Calculated properties

With r2SCAN meta-GGA, we obtain for Ti4InC2P in P-6m2, No. 187 a ρab (phonon-limited, 300 K) of 17.43 μΩ cm, a c-axis resistivity due to electron-phonon scattering at 300 K of 57.29 μΩ cm, an electron-phonon coupling constant λ of 0.321 and an electron MFP at 300 K of 7.042 nm.
With r2SCAN meta-GGA, we obtain for bct indium metal a ρab (phonon-limited, 300 K) of 10.55 μΩ cm, a c-axis resistivity due to electron-phonon scattering at 300 K of 11.55 μΩ cm, an electron-phonon coupling constant λ of 1.235 and an electron MFP at 300 K of 7.079 nm. Experimentally, it has a resistivity of 8.33 μΩ cm (in the basal plane, 298 K), a resistivity of 8 μΩ cm (tetragonal, single crystal, along c, 298 K) and an electron–phonon coupling constant of 0.805 (tunnelling).
With DFT (PBEsol), we obtain for Si3C in P3m1, No. 156 a ρab (phonon-limited, 300 K) of 44.56 μΩ cm, a c-axis resistivity due to electron-phonon scattering at 300 K of 137.5 μΩ cm, an electron-phonon coupling constant λ of 0.530 and an electron MFP at 300 K of 4.686 nm.
Calculations on Zr3Ti3Zn2Si in P-62m, No. 189 with DFT (PBEsol) (remark: doubtful) yield a ρab (phonon-limited, 300 K) of 226.7 μΩ cm, a c-axis resistivity due to electron-phonon scattering at 300 K of 69.55 μΩ cm, an electron-phonon coupling constant λ of 0.625 and an electron MFP at 300 K of 1.140 nm.
With r2SCAN meta-GGA, we obtain for MoRh6Sn in P4/mmm, No. 123 (with the lattice vectors of MoRh6Ga) a ρab (phonon-limited, 300 K) of 12.67 μΩ cm, a c-axis resistivity due to electron-phonon scattering at 300 K of 15.70 μΩ cm, an electron-phonon coupling constant λ of 0.320 and an electron MFP at 300 K of 7.743 nm.
Calculations on ZrCuGe in P4/nmm with r2SCAN meta-GGA yield a ρab (phonon-limited, 300 K) of 13.43 μΩ cm, a c-axis resistivity due to electron-phonon scattering at 300 K of 17.24 μΩ cm, an electron-phonon coupling constant λ of 0.260 and an electron MFP at 300 K of 10.86 nm.
With DFT (PBEsol), we obtain for yttrium nickel borocarbide in I4/mmm, No. 139 a ρab (phonon-limited, 300 K) of 25.83 μΩ cm, a c-axis resistivity due to electron-phonon scattering at 300 K of 36.93 μΩ cm, an electron-phonon coupling constant λ of 0.575 and an electron MFP at 300 K of 4.231 nm. When it is measured, the resistivity is 36 μΩ cm (single crystal, 300 K) and the resistivity is 50 μΩ cm (polycrystal, 300 K, four-probe).
Calculations on Zn3AlO4 in I-42m, No. 121 with r2SCAN meta-GGA yield a ρab (phonon-limited, 300 K) of 32.24 μΩ cm, a c-axis resistivity due to electron-phonon scattering at 300 K of 33.61 μΩ cm, an electron-phonon coupling constant λ of 0.456 and an electron MFP at 300 K of 8.157 nm.
Calculations on MgTiZr2C in P4/mmm, No. 123 with r2SCAN meta-GGA yield a ρab (phonon-limited, 300 K) of 37.62 μΩ cm, a c-axis resistivity due to electron-phonon scattering at 300 K of 36.05 μΩ cm, an electron-phonon coupling constant λ of 0.351 and an electron MFP at 300 K of 4.406 nm.
With DFT (PBEsol), we obtain for ordered SrGa1.5Al0.5 in P-6m2, No. 187 a ρab (phonon-limited, 300 K) of 28.89 μΩ cm, a c-axis resistivity due to electron-phonon scattering at 300 K of 68.33 μΩ cm, an electron-phonon coupling constant λ of 0.410 and an electron MFP at 300 K of 6.585 nm.
With r2SCAN meta-GGA, we obtain for CoNiGe2Si2 in R-3m, No. 166 a ρab (phonon-limited, 300 K) of 8.643 μΩ cm, a c-axis resistivity due to electron-phonon scattering at 300 K of 10.47 μΩ cm, an electron-phonon coupling constant λ of 0.240 and an electron MFP at 300 K of 18.82 nm.
Calculations on Ba3Sr in P-6m2 with DFT (PBEsol) (remark: doubtful) yield a ρab (phonon-limited, 300 K) of 103.2 μΩ cm, a c-axis resistivity due to electron-phonon scattering at 300 K of 123.5 μΩ cm, an electron-phonon coupling constant λ of 0.427 and an electron MFP at 300 K of 3.389 nm.